Simulation summary

Compound & Space group & System & measured & Functional & Remark & Result \\
\hline
MgZn7O8 & P3m1 & +3% biaxial strain in the (0001) plane & - & r2SCAN meta-GGA & - & calculated band gap 1.6 eV \\
Rb2Li2GeO4 & C2/m & - & - & SCAN & - & calculated band gap 3.2 eV \\
Hg3Zn5S5Se3 & P3m1 & - & - & DFT (PBEsol) & - & bulk modulus 64 GPa \\
Hg2Zn3SeTe4 & R3m & - & - & DFT (PBEsol) & - & single-crystal elastic constant C44 16.78 GPa; Hill-averaged Poisson ratio 0.326; aggregate compressional wave velocity V_P 3.308 km/s; transverse elastic wave velocity in the polycrystal 1.680 km/s; Debye temperature from elastic constants 181.7 K \\
TiV2SiC4 & Pmm2 & - & - & AM05 & - & near-Fermi-level density of states (DOS, window half-width ≈ 0.4 eV) 0.465 states/eV per atom; ΔE_mix vs. Pmm2 TiSi3C4 and Pmm2 TiV3C4 71.79 meV per atom \\
Ca3Cu2 & Immm & - & - & HISS & doubtful: it relaxed to a cell whose proportions differ from the given one's by over 8% & near-Fermi-level density of states (DOS, window half-width ≈ 0.2 eV) 0.597 states/eV per atom \\
BaPdSb & P-6m2 & - & - & HSE06 hybrid DFT & - & calculated band gap 0.0 eV \\
TiB & Pnma & - & volume 10.67 Å³/atom (diffraction) & BEEF-vdW & - & mean atomic volume 11 Å³/atom \\
HfTa3Si2 & Fmm2 & - & - & DFT (PBEsol) & - & mean atomic volume 16 Å³/atom \\
LaNaOSe & P4/nmm & - & - & HSE06 hybrid DFT & - & average electron effective mass 0.31 m_0 \\
Hf2Pd3Ag & P4mm & - & - & MACE-MPA-0 (machine-learned potential) & without LO-TO splitting & maximum zone-center phonon frequency (no LO-TO splitting) 179 1/cm \\
H2HgF4 & C2/m & under 6 GPa & - & r²SCAN+D3(BJ) & - & mean atomic volume 10 Å³/atom \\
CsRbGeBr4 & I4mm & +2% biaxial strain in (110), no Poisson relaxation & - & rMGGAC & - & calculated band gap 1.8 eV \\
CdLuAlSe3Te & P1 & - & - & MACE-MPA-0 (machine-learned potential) & - & formation energy from the elements -0.9 eV atom⁻¹ \\
Ge8S3Se4Te & R3m & - & - & DFT (PBEsol) & doubtful: it relaxed to a cell whose proportions differ from the given one's by over 8% & formation energy from the elements -0.2 eV atom⁻¹ \\
Sc2IrAg & Fm-3m & in the Sc2IrCu lattice & - & DFT-LDA & - & near-Fermi-level density of states (DOS, window half-width ≈ 0.2 eV) 0.599 states/eV per atom; average Fermi velocity 4.823 10⁵ m/s \\
Al3Ga2PAs4 & Imm2 & - & - & HSE06 hybrid DFT & - & formation energy from the elements -0.6 eV atom⁻¹ \\
Sr4CdS5 & I4/mmm & - & - & r2SCAN meta-GGA & - & harmonic mean of the directional hole effective masses 0.703 m_0 \\
Ti2ZrC3 & Immm & - & - & HSE06 hybrid DFT & - & near-Fermi-level density of states (DOS, window half-width ≈ 0.2 eV) 0.103 states/eV per atom \\
BaCu2Si & Pmmn & - & - & r2SCAN meta-GGA & - & electron-phonon coupling constant λ 0.265; electron mean free path λ (300 K) 10.95 nm \\
Pb5SnSe3Te3 & P3m1 & - & - & HSE06 hybrid DFT & - & formation energy from the elements -0.5 eV atom⁻¹ \\
SrCa2N2 & P-3m1 & - & - & SevenNet-0 (machine-learned potential) & - & single-crystal elastic constant C44 42.37 GPa; Hill-averaged Poisson ratio 0.320; aggregate compressional wave velocity V_P 5.682 km/s; transverse elastic wave velocity in the polycrystal 2.923 km/s; Debye temperature from elastic constants 365.5 K \\
brownmillerite-type Sr2In2O5 & - & +2% uniaxial deformation along [001], cell otherwise fixed & - & r2SCAN meta-GGA & - & static k value 14 \\
Sc2TiZnC & P4/mmm & - & - & MACE-MPA-0 (machine-learned potential) & - & min. optical phonon freq. at Γ (imag. as negative) 93.11 1/cm \\